{"formula": "orthorhombic Cd₅ZnP₂BiAs", "sg": "Amm2", "xc": "PBEsol", "volume [Å³ per atom]": 24.7}
{"formula": "rhombohedral Al₃GaO₆", "sg": "R3", "xc": "PBEsol", "volume [Å³ per atom]": 8.8}
{"formula": "theta-TaN", "experimental value": "volume 10.78 Å³/atom (diffraction)", "xc": "MS2", "volume [Å³ per atom]": 10.7}
{"formula": "monoclinic Hf₂ZrTiS₈", "sg": "P2/m", "case": "-1% biaxial strain in the (001) plane", "xc": "SevenNet-0+D3(BJ) (machine-learned potential)", "volume [Å³ per atom]": 20.4}
{"formula": "SrAl2Si2", "sg": "P-3m1", "xc": "PBE+D3", "volume [Å³ per atom]": 22.2}
{"formula": "trigonal TaNbN₂", "sg": "P3m1", "case": "+1% uniaxial strain along [11-20]", "xc": "rSCAN", "volume [Å³ per atom]": 10.7}
{"formula": "wurtzite InSb", "experimental value": "InSb (F-43m): volume 33.85 Å³/atom (diffraction)", "xc": "revPBE", "volume [Å³ per atom]": 37.0}
{"formula": "hexagonal ZrVN₂", "sg": "P-6m2", "xc": "PET-OMAD-S (machine-learned potential)", "volume [Å³ per atom]": 12.0}
{"formula": "hexagonal TiMoS₄", "sg": "P-6m2", "case": "at 6 GPa", "xc": "optB88-vdW", "volume [Å³ per atom]": 17.1}
{"formula": "orthorhombic Ag₃Cu₂NiSb₂", "sg": "Amm2", "xc": "PET-OMat-S (machine-learned potential)", "remark": "doubtful: it relaxed to a cell whose proportions differ from the given one's by over 8%", "volume [Å³ per atom]": 17.4}
{"formula": "YSc3InN5", "sg": "Cm", "case": "-0.5% biaxial strain in the (010) plane", "xc": "PET-OMAD-S (machine-learned potential)", "volume [Å³ per atom]": 12.0}
{"formula": "TiNb2Mo5", "sg": "Cm", "xc": "r2SCAN", "volume [Å³ per atom]": 16.2}
{"formula": "rhombohedral Mg₆PAs₃", "sg": "R-3m", "xc": "PBE", "volume [Å³ per atom]": 24.0}
{"formula": "cubic Li₂AuGa", "sg": "F-43m", "case": "at 5 GPa", "experimental value": "Li2AuGa (F-43m) at ambient pressure: volume 14.81 Å³/atom (diffraction)", "xc": "PET-OMAD-S (machine-learned potential)", "volume [Å³ per atom]": 13.5}
{"formula": "trigonal InGaAlP₃", "sg": "P3m1", "xc": "rSCAN", "volume [Å³ per atom]": 22.0}
{"formula": "tetragonal Pb₅S₃Te₂", "sg": "I-4m2", "xc": "PBE", "volume [Å³ per atom]": 41.1}
{"formula": "hexagonal La₂MnGa₃", "sg": "P6₃/mmc", "xc": "PBE", "volume [Å³ per atom]": 21.6}
{"formula": "TlGaPAs", "sg": "Pmm2", "case": "+1.5% biaxial strain in the (001) plane", "xc": "PBE", "volume [Å³ per atom]": 26.5}
{"formula": "monoclinic Ga₆P₄SbAs", "sg": "Pm", "case": "-3.6% biaxial strain in the (001) plane", "xc": "MACE-MPA-0 (machine-learned potential)", "volume [Å³ per atom]": 21.5}
{"formula": "orthorhombic KLaTi₂O₆", "sg": "Pmm2", "xc": "PBEsol", "volume [Å³ per atom]": 11.8}
{"formula": "alpha-AgSbS₂", "sg": "C2/c", "case": "+1.5% uniaxial strain along [001]", "experimental value": "unstrained AgSbS2 (C2/c): volume 23.17 Å³/atom (diffraction)", "xc": "r2SCAN", "volume [Å³ per atom]": 24.3}
{"formula": "B2 NiZr", "experimental value": "NiZr (Cmcm): volume 16.65 Å³/atom (diffraction)", "xc": "PBEsol", "volume [Å³ per atom]": 15.9}
{"formula": "hexagonal W₅MoN₆", "sg": "P-6m2", "xc": "PBEsol", "volume [Å³ per atom]": 10.1}
{"formula": "monoclinic Ba₂CaB₂O₆", "sg": "C2/m", "case": "-1% biaxial strain in the (001) plane", "experimental value": "unstrained Ba2CaB2O6 (C2/m): volume 13.76 Å³/atom (diffraction)", "xc": "PBEsol", "volume [Å³ per atom]": 13.5}
{"formula": "orthorhombic Zn₃STe₂", "sg": "C222", "case": "-2.4% biaxial strain in the (001) plane", "xc": "PBEsol", "volume [Å³ per atom]": 24.1}
{"formula": "monoclinic CaBaO₄", "sg": "P2₁/c", "xc": "PBEsol", "volume [Å³ per atom]": 14.8}
{"formula": "orthorhombic Gd₂SnS₅", "sg": "Pbam", "experimental value": "volume 20.85 Å³/atom (293 K, diffraction)", "xc": "PBE+U", "volume [Å³ per atom]": 21.6}
{"formula": "tetragonal PbAs₂Nb₂O₉", "sg": "I4/mmm", "xc": "MACE-MPA-0+D3(BJ) (machine-learned potential)", "volume [Å³ per atom]": 13.1}
{"formula": "monoclinic HfCl₄", "sg": "P2/c", "experimental value": "volume 27.35 Å³/atom (diffraction)", "xc": "PET-MAD-S 1.6+D3(BJ) (machine-learned potential)", "volume [Å³ per atom]": 27.2}
{"formula": "cubic Tl₃NbSe₄", "sg": "I-43m", "xc": "PET-OMat-S (machine-learned potential)", "volume [Å³ per atom]": 32.7}
{"formula": "GaAl2AsSb2", "sg": "Imm2", "xc": "PET-OMAD-S+D3(BJ) (machine-learned potential)", "volume [Å³ per atom]": 26.0}
{"formula": "ZnCdHg2S2Te2", "sg": "P3m1", "case": "+1% biaxial strain in the (0001) plane", "xc": "PET-OMat-S (machine-learned potential)", "volume [Å³ per atom]": 30.2}